ordered Zr0.25Ti0.75O2 in C222, +1.5% strain along [010], no Poisson relaxation | r2SCAN+rVV10 | mean electron mass 0.72 electron masses
GeZr2SiO8 in Cmmm, Cmm2 order with 80% unlike pairs | r2SCANh | theoretical band gap 2.8 eV
BiAgZn2O4 in Pmc21 | PBEsol | volume 13 Å³ per atom
In2AsP in P-4m2 | PBEsol | density 6.637 g/cm³ | mean distance to the nearest neighbour 2.743 Å | lattice constant a 5.314 Å | lattice constant c 2.973 Å | mean distance from the P site to its 10 nearest neighbours 3.110 Å
As in Pm-3m | RPBE+D3 | volume 20 Å³ per atom [experiment: As (R-3m): volume = 21.53 Å³/atom (diffraction)]
zinc metal (Zn) in I-43d | rSCAN | theoretical band gap 0.0 eV [experiment: Zn (phase not stated): band gap = 0 eV (a metal, no gap)]
AlBiTi2O6 in P4/mmm, under 5 GPa | r2SCAN | volume 12 Å³ per atom
Ga5NiLu3 in P-62m, uniaxial strain ε = -0.5% along [0001] | PBE | volume 18 Å³ per atom
Zn3Se2Te in P63mc | mBJ | hole mass (harmonic mean over directions) 0.427 m_e
titanium orthosilicate (TiSiO4) in Cmmm | LDA | mean electron mass 0.82 electron masses
RuLuB in P-62m, -2% biaxial strain parallel to (0001) | PBEsol (remark: doubtful) | density of states within about 0.2 eV of the Fermi level 0.667 states/eV per atom | energy relative to the unstrained cell 9.569 meV/atom
TeSe5 in P1, uniaxial strain ε = -1% along [001] | PBEsol (remark: doubtful) | static permittivity 40
Al2AsSb in P-4m2 | PBEsol (remark: without LO-TO splitting) | top optical phonon 355 cm⁻¹
rock-salt gallium mononitride in Fm-3m | PET-OMAD-S (machine-learned potential) (remark: without LO-TO splitting) | top optical phonon 263 cm⁻¹ [experiment: GaN (F-43m): highest zone-centre phonon = 552 cm⁻¹]
TaGaC2 in P63mc | PET-OMat-S (machine-learned potential) | lowest optical phonon at the zone centre (negative if imaginary) 53.16 cm⁻¹
CuPt-type In0.5Al0.5P, under 1 GPa | PBE+D3(BJ) | theoretical smallest direct gap 1.703 eV [experiment: In0.5Al0.5P (alloy, F-43m): smallest direct gap = 2.69 eV (film, 5 K)]
gallium monosulfide (GaS), 2D sheet, under an in-plane biaxial strain of +4.5% | LDA | ionization potential 6.3 eV
HfSe2 in I-42d | HSE06@PBE | theoretical band gap 2.9 eV [experiment: HfSe2 (1T octahedral layered, P-3m1): band gap = 1.13 eV]
Ca3PCl3 in Pm-3m | PBE+D3 | hole mass (harmonic mean over directions) 0.436 m_e
FeCo in Pm-3m | MEAM (force field) (remark: doubtful: the cells may differ in a second way, such as a distortion that only some of them made, so their differences needn't come from the stated change) | volume 12 Å³ per atom [experiment: volume = 11.66 Å³/atom (diffraction)]
ZnSnO2 in P4mm, under 2 GPa | PBE+D3(BJ) | change in volume -7.090 %
Gd2SiWO8 in I-4, at 4 GPa | PBEsol | volume 12 Å³ per atom
plumbous oxide (PbO) in P4/nmm | rVV10 | bulk modulus 32 GPa [experiment: bulk modulus = 23.1 GPa (powder, high-pressure X-ray diffraction)]
LiCu4PSb2 in P4/mmm, on the lattice of LiCu4PAs2 | PBEsol (remark: doubtful) | density of states within about 0.2 eV of the Fermi level 0.375 states/eV per atom
LiAgS in Cmcm, +1% biaxial strain parallel to (010) | HSE06@PBE | theoretical smallest direct gap 2.923 eV
wurtzite CdTe in P63mc | r2SCAN | elastic constant C33 70.39 GPa | elastic constant C44 11.41 GPa | Poisson's ratio (Hill average) 0.348 | longitudinal speed of sound in a polycrystal 3.216 km/s | transverse speed of sound in a polycrystal 1.551 km/s | elastic Debye temperature 158.3 K [experiment: CdTe (zincblende, F-43m): Poisson's ratio = 0.41, longitudinal speed of sound = 3.4 km/s (300 K), transverse speed of sound = 1.7 km/s (300 K), Debye temperature = 160 K (calorimetric, low-temperature limit)]
ditantalum pentoxide (Ta2O5) in Pmmn | LAK | mean electron mass 0.54 electron masses
Ti3SeS5, 2D sheet, fixed Hf3SeS5 cell | PBE (remark: doubtful) | ionization potential 6.1 eV
InGaAl2AsP2Sb in Pm | PBEsol | volume 24 Å³ per atom
VInMg2O6 in Cc, +1% biaxial strain parallel to (001) | r2SCAN | energy relative to the unstrained cell 1.076 meV/atom | mean in-plane stress, positive in tension 1.618 GPa
Sc3GaAl2N6 in Cm, +1.12% shear strain between [100] and [001] | PBE | hole mass (harmonic mean over directions) 1.583 m_e
MoZrCS in P3m1, ordering with P3m1 symmetry, 50% of pairs unlike | PET-MAD-S 1.6 (machine-learned potential) | energy of formation -0.9 eV per atom